First-principles data

formula, space group, case, measured, functional, result
ordered Cd₀.₅Zn₀.₅S, "P3m1, No. 156", ordered P3m1 structure with 50% unlike-atom pairs, -, LDA, V/N 21.5 Å³/atom
AgAlCoCu, "I-4m2, No. 119", +1% biaxial strain parallel to (001), -, PBEsol, V/N 13.1 Å³/atom
Co₃Fe₃Si₂, "R3m, No. 160", -4.5% biaxial strain parallel to (0001), "unstrained Fe1.5Co1.5Si (alloy, Fm-3m): saturation moment per atom = 1.405 μB (1.8 K, SQUID magnetometry)", PBE+D2, net magnetization 1.30 μB/atom
LuNbSe₄, "P-6m2, No. 187", -, -, optB88-vdW, theoretical band-gap energy 0.00 eV